ZnAu<sub>2</sub>SiS<sub>4</sub> (I-42m, no. 121) / PET-MAD-S 1.6 (machine-learned potential) / V/N 20.3 Å³ per atom
Mn<sub>3</sub>Pt (Pm-3m, no. 221) / SevenNet-l3i5 (machine-learned potential) / longitudinal acoustic velocity (polycrystalline average) 5.556 km s⁻¹ / v<sub>t</sub> (polycrystal) 2.617 km s⁻¹ / Debye characteristic temperature from elastic data 379.1 K
FeMgClBr<sub>3</sub>, 2D sheet, in-plane uniaxial ε = +4%, ⊥ shortest lattice translation, other dimensions kept constant / DFT-PBEsol / electronic density of states near the Fermi level (within about 0.2 eV) 0.659 states/eV per atom / degree of spin polarisation around E<sub>F</sub> -100 % / largest atomic spin magnetic moment 3.464 μ_B / energy relative to the unstrained structure 6.620 meV per atom / uniaxial stress (tension positive) 1.359 N/m
PbZnCdSn2S5 (I4mm) / DFT-PBE / calculated density 5.546 g/cm3 / mean nearest-neighbour (NN) spacing 2.590 Å / unit-cell parameter a 4.091 Å / length of lattice vector c 28.00 Å / mean distance between the zinc site and the 6 closest atoms 2.721 Å
Zn<sub>2</sub>CdMgS<sub>4</sub> (P3m1, no. 156) / DFT-PBE / enthalpy of formation -0.89 eV per atom
Al<sub>4</sub>YN<sub>5</sub> (I4/m, no. 87) / PET-OMAD-S+D3(BJ) (machine-learned potential) / enthalpy of formation -1.40 eV per atom
GaIn<sub>2</sub>Te<sub>2</sub>Se (Immm, no. 71), P = 2 GPa / DFT-r2SCAN / electronic density of states near the Fermi level (within about 0.2 eV) 0.332 states/eV per atom
GaIn<sub>6</sub>Sb<sub>7</sub> (R3m, no. 160), -0.8% isotropic strain within the (0001) plane / PET-OMAD-S (machine-learned potential) / V/N 33.4 Å³ per atom
arsenopyrite (FeAsS), -3% isotropic strain within the (100) plane / PET-OMat-S (machine-learned potential) / energy relative to the unstrained structure 34.48 meV per atom / mean in-plane stress σ<sub>∥</sub> (positive = tensile) -13.60 GPa
AgLuSe<sub>2</sub> (P2<sub>1</sub>2<sub>1</sub>2<sub>1</sub>, no. 19), +2.4% uniaxial strain parallel to [100] / PET-OMat-S (machine-learned potential) / V/N 24.4 Å³ per atom
In<sub>3</sub>NAs<sub>2</sub> (Imm2, no. 44) / DFT-PBEsol / maximum first-shell bond length around arsenic 2.638 Å
MnVPSb (P3m1), at 2 GPa / DFT-PBEsol / unit-cell parameter a 3.208 Å / length of lattice vector c 6.660 Å / calculated density 7.234 g/cm3 / mean nearest-neighbour (NN) spacing 2.392 Å / mean distance between the phosphorus site and the 6 closest atoms 2.324 Å
MoSe<sub>2</sub>, 2D sheet, cell parameters taken from MoS<sub>2</sub> / DFT (LDA) / valence band maximum below the vacuum level 5.41 eV
Ag2CO3 (P21/m) / DFT-PBEsol / V/N 12.3 Å³ per atom [expt.: volume 12.57 Å³/atom (diffraction)]
Cu3Bi2 (P-3m1) / DFT-PBEsol / V/N 21.2 Å³ per atom
Zn<sub>2</sub>SeS (P3m1, no. 156), -1% uniaxial strain parallel to [11-20] / PET-OMat-S (machine-learned potential) / V/N 21.8 Å³ per atom
SnGeSeTe (Pm), +5.4% shear strain between [100] and [010] / r²SCAN+rVV10 / directional harmonic mean hole mass ⟨1/m<sub>h</sub>*⟩⁻¹ 0.415 m₀ / energy relative to the unstrained structure 8.958 meV per atom / shear stress component 1.888 GPa
Ta2Nb2C3 (I4/mmm) / PET-OMat-S (machine-learned potential) / softest optical mode frequency at q = 0 (negative if unstable) 139.7 1/cm
ReSnS<sub>3</sub>Se (P3m1, no. 156), -1.5% isotropic strain within the (0001) plane / PBE+D3(BJ) / V/N 19.8 Å³ per atom
ZrZnLa<sub>2</sub>O<sub>6</sub> (Fm-3m, no. 225) / DFT (LDA) / calculated band gap 1.75 eV
NbWC (R3m, no. 160) / optB88-vdW / V/N 13.3 Å³ per atom
TiHfS<sub>4</sub> (P-3m1, no. 164), +1% isotropic strain within the (0001) plane / DFT-HSE06 / calculated band gap 1.09 eV
GeS (F-43m) / LDA (VWN) (remark: doubtful: it includes the strain energy of another functional's geometry) / total energy with respect to the NaCl-type structure 392.7 meV per atom
In<sub>2</sub>NiPd (P2<sub>1</sub>/m, no. 11) / SevenNet-l3i5 (machine-learned potential) / enthalpy of formation -0.30 eV per atom
Mg14CuMnO16 (P4/mmm) / DFT-PBE (remark: doubtful) / electronic density of states near the Fermi level (within about 0.4 eV) 0.102 states/eV per atom / degree of spin polarisation around E<sub>F</sub> 43.41 %
GaNi<sub>2</sub>Ru (Fm-3m, no. 225) / WC / electronic density of states near the Fermi level (within about 0.2 eV) 1.462 states/eV per atom / average electron speed at the Fermi level 1.561 10⁵ m/s / degree of spin polarisation around E<sub>F</sub> -43.43 % / largest atomic spin magnetic moment 0.628 μ_B
AgK<sub>3</sub>Cs<sub>2</sub>O<sub>2</sub>Te (P-4m2, no. 115) / MACE-MPA-0 (machine-learned potential) / V/N 35.1 Å³ per atom
LiHS (Pmc2<sub>1</sub>, no. 26), -1% uniaxial strain parallel to [010] / DFT-PBEsol (remark: without LO-TO splitting) / ω<sub>max</sub>(Γ) 2570 1/cm
Pd2NiB3 (Cmcm), +1% uniaxial strain along [010] / DFT-PBEsol / maximum first-shell bond length around boron 1.819 Å / average strain perpendicular to the loading direction -0.393 %
PbAl2HfO6 (R32) / DFT-PBEsol / CBM effective mass 1.02 m₀
Lu<sub>2</sub>RbCsSe<sub>4</sub> (P-1, no. 2), atomic ordering with P-1 symmetry / PBE+D3(BJ) / directional harmonic mean hole mass ⟨1/m<sub>h</sub>*⟩⁻¹ 0.397 m₀
In<sub>2</sub>Ge<sub>2</sub>O<sub>7</sub> (Fd-3m, no. 227), P = 6 GPa / DFT-PBEsol / CBM effective mass 0.20 m₀